Calculated properties

At the GLLB-SC level, CaO (space group #194) shows a computed smallest direct gap of 6.561 eV. In experiments on CaO (NaCl type, Fm-3m), the smallest direct gap is 6.88 eV (single crystal, 2 K, direct gap at X point).
At the Hartree-Fock level, BBrCd2ClKO3 (space group #146) shows a computed smallest direct gap of 11.31 eV.
At the N12-SX level, BiOSe (space group #139) shows a computed smallest direct gap of 1.417 eV.
According to DD-r2SCANH, Cd2O4Sn (space group #55) (+1.2% biaxial strain in the (100) plane) has a computed smallest direct gap of 2.800 eV.
At the HSE06 hybrid DFT level, wurtzite GaP (at 0.5 GPa) shows a computed smallest direct gap of 2.217 eV. Experiment gives GaP (P63mc) a band gap of 2.19 eV (nanostructure, film, 10 K, photoluminescence excitation).
According to DD-r2SCANH, In2SSe (space group #8) (-2% uniaxial strain along [010]) has a computed smallest direct gap of 2.341 eV.
According to CAM-B3LYP, HfS4Sn (space group #164) has a computed smallest direct gap of 5.419 eV.
At the HSE06 hybrid DFT level, Cs3Pd2RbTe4 (space group #5) (at 4 GPa) shows a computed smallest direct gap of 1.481 eV.
According to Hartree-Fock, AlAs2In2N (space group #119) (+1% biaxial strain in the (001) plane, other dimensions held) has a computed smallest direct gap of 5.518 eV.
At the DSH level, CsRb2KS2 (space group P-4m2) (+2.4% uniaxial strain along [100]) shows a computed smallest direct gap of 4.412 eV.
According to HSE06 hybrid DFT, CsF6Ge2Na (space group #6) has a computed smallest direct gap of 5.162 eV.
At the DD-RSH-CAM level, r-BN (+2% biaxial strain in the (0001) plane) shows a computed smallest direct gap of 7.103 eV. Experiment gives BN (hexagonal (layered), P63/mmc) a smallest direct gap of 6.42 eV (film, 300 K, photocurrent excitation spectroscopy).